Simulation summary

We ran DFT-PBEsol on Ca2CoO3 (space group Immm) and found that its magnetic moment per atom is 0.2 μB/atom. In experiments on RbTiPO5 (Pna21) at ambient pressure, the optical gap is 3.44 eV (along a, polarized transmission). We ran DFT-HSE06 on RbTiPO5 (space group Pna21) (at 10 GPa) and found that its computed energy band gap is 5.0 eV.